Simulation summary

compound, symmetry, system, method, remark, volume per atom [A^3/atom], experiment
Y2BiS, Fd-3m, -, PET-OMat-S (machine-learned potential), -, 26.2, -
Cu2C3S3, P-1, at 9 GPa, r²SCAN, -, 12.4, -
CaYPTe, R3m, -, HSE12, -, 27.2, -
CoNi4Al5, P3m1, at 2 GPa, SOGGA, -, 12.2, -
Gd3S2F4, I4/mmm, +1.5% uniaxial strain along [001], HSEsol, -, 16.2, -
ReCo3, P6_3/mmc, -, MS1, doubtful, 11.1, -
IrPt2AgAl4, Pmmm, -, MACE-MPA-0 (machine-learned potential), -, 14.7, -
wurtzite AlAs, P63mc, -2% uniaxial strain along [0001], PBEsol+D3, -, 22.7, unstrained AlAs (F-43m): volume = 22.67 Å³/atom (diffraction)